{"compound": "Fe", "space_group": "Fm-3m", "method": "RPBE", "volume [Å³ per atom]": 10, "observed": "Fe (Im-3m): volume = 11.64 Å³/atom (10 K, diffraction)"}
{"compound": "tetragonal Co₂NiSi₆", "space_group": "I4/mmm, tetragonal", "method": "optB88-vdW", "volume [Å³ per atom]": 13}
{"compound": "orthorhombic NiSi (nickel monosilicide)", "space_group": "Pmmn, orthorhombic", "system": "under uniaxial strain of +0.5% in the [010] direction", "method": "PET-OMat-S (machine-learned potential)", "volume [Å³ per atom]": 12, "observed": "unstrained NiSi (Pnma): volume = 12.09 Å³/atom (diffraction)"}
{"compound": "monoclinic WMo₃S₆Se₂", "space_group": "Pm, monoclinic", "method": "PBE+D3(BJ)", "volume [Å³ per atom]": 18}
{"compound": "orthorhombic Ge₃SiO₈", "space_group": "Cmmm, orthorhombic", "system": "biaxially strained by +1% in the (001) plane", "method": "PET-OMAD-S (machine-learned potential)", "volume [Å³ per atom]": 9}
{"compound": "Ga2AlSb3", "space_group": "P3m1", "method": "DFT (LDA)", "volume [Å³ per atom]": 28}
{"compound": "Sc2InGaS6", "space_group": "R3", "method": "SevenNet-0 (machine-learned potential)", "volume [Å³ per atom]": 21}
{"compound": "orthorhombic GaAlPSb", "space_group": "Pmm2, orthorhombic", "method": "PW91", "volume [Å³ per atom]": 25}
{"compound": "orthorhombic Co₇Ni", "space_group": "Pmm2, orthorhombic", "system": "biaxially strained by -1.5% in the (001) plane", "method": "MEAM (force field)", "volume [Å³ per atom]": 11}
{"compound": "3R-InAgO₂", "method": "DFT-r2SCAN", "volume [Å³ per atom]": 15, "observed": "volume = 14.63 Å³/atom (diffraction)"}
{"compound": "monoclinic InGaAl₂N₄", "space_group": "Pm, monoclinic", "method": "MACE-MPA-0 (machine-learned potential)", "volume [Å³ per atom]": 12}
{"compound": "t-hafnium oxide", "method": "MACE-MPA-0 (machine-learned potential)", "volume [Å³ per atom]": 11, "observed": "HfO2 (P21/c): volume = 11.53 Å³/atom (diffraction)"}
{"compound": "MgCd3Zn2O6", "space_group": "P3m1", "method": "SevenNet-l3i5 (machine-learned potential)", "volume [Å³ per atom]": 15}
{"compound": "tetragonal LuScO₂Br₂", "space_group": "P4mm, tetragonal", "method": "optB88-vdW", "volume [Å³ per atom]": 19}
{"compound": "tetragonal TiCo₂Al", "space_group": "P4/mmm, tetragonal", "system": "under uniaxial strain of -3% in the [001] direction", "method": "DFT-r2SCAN", "volume [Å³ per atom]": 12}
{"compound": "marcasite-type RuP2", "space_group": "Pnnm", "method": "DFT-r2SCAN", "volume [Å³ per atom]": 15, "observed": "volume = 14.42 Å³/atom (diffraction)"}
{"compound": "trigonal HfPd₂Te₄Se₂", "space_group": "P3m1, trigonal", "system": "biaxially strained by -1.6% in the (0001) plane", "method": "PBE+D3(BJ)", "volume [Å³ per atom]": 23}
{"compound": "orthorhombic SnWO₅", "space_group": "Pmn2₁, orthorhombic", "method": "DFT-PBE", "volume [Å³ per atom]": 15}
{"compound": "cubic Ti₃NbC₄", "space_group": "P4̄3m, cubic", "method": "DFT (LDA)", "volume [Å³ per atom]": 13}
{"compound": "monoclinic Mn₃Ni₃Sn₂", "space_group": "Pm, monoclinic", "system": "under uniaxial strain of +2.4% in the [100] direction", "method": "DFT-PBE", "volume [Å³ per atom]": 14}
{"compound": "monoclinic Mg₂Cd₂Se₃Te", "space_group": "Cm, monoclinic", "system": "biaxially strained by +2.4% in the (001) plane", "method": "PET-OMat-S (machine-learned potential)", "volume [Å³ per atom]": 31}
{"compound": "orthorhombic HfTi₃O₈", "space_group": "C222, orthorhombic", "method": "GFN1-xTB (tight binding)", "volume [Å³ per atom]": 11}
{"compound": "Ba2TiZrO6", "space_group": "P4/mmm", "method": "DFT-PBEsol", "volume [Å³ per atom]": 14}
{"compound": "orthorhombic NiMn", "space_group": "Amm2, orthorhombic", "system": "under 10 GPa pressure", "method": "MEAM (force field)", "volume [Å³ per atom]": 11, "observed": "NiMn (P4/mmm) at ambient pressure: volume = 11.89 Å³/atom (diffraction)"}